Simulation summary

Sr2SeSO2 (space group Cc, #9), +3% biaxial strain in the (001) plane, other dimensions held / HSE06@PBE / calculated band gap 2.45 eV
HfGeSi (space group P2, #3), at 8 GPa / r²SCAN / calculated band gap 0.00 eV
MgO (space group Fm-3m), +0.8% biaxial strain in the (001) plane / GLLB-SC / calculated band gap 8.13 eV [lab value: unstrained MgO (Fm-3m): band gap 7.7 eV (approximate)]
MoSSe (space group P63mc, #186) / HSE06@PBE / calculated band gap 1.14 eV [lab value: MoSSe (P3m1): band gap 1.96 eV (film, 1 layer, 13 K, scanning tunnelling spectroscopy)]
tetragonal BiOI (space group P4/nmm) / GW (G0W0@PBE) / calculated band gap 2.46 eV [lab value: band gap 1.76 eV (indirect)]
titanium tantalum silicide (Ti3TaSi4) (space group Pmmm, #47), -2.4% uniaxial strain along [001] / optB88-vdW / calculated band gap 0.00 eV
Li2ZnOSe (space group P4/mmm, #123) / PBE / calculated band gap 0.18 eV
TaCl2I2 (space group Immm, #71), +6.75% shear strain between [010] and [100] / PBE0@PBE / calculated band gap 2.61 eV
molybdenum rhenium sulfide (Mo3ReS8) (space group P-6m2, #187), at 6 GPa / GFN1-xTB (tight binding) (remark: doubtful: it relaxed to a cell whose proportions differ from the given one's by over 8%) / calculated band gap 0.00 eV
zinc oxide (ZnO) (space group F-43m, #216) / LDA / calculated band gap 0.69 eV [lab value: band gap 3.27 eV (zinc blende)]
HgSnCO (space group R3m) / PBE+D3 / calculated band gap 0.00 eV
iron silicide (Fe2Si) (space group P63/mmc, #194), at 6 GPa / optB88-vdW / calculated band gap 0.00 eV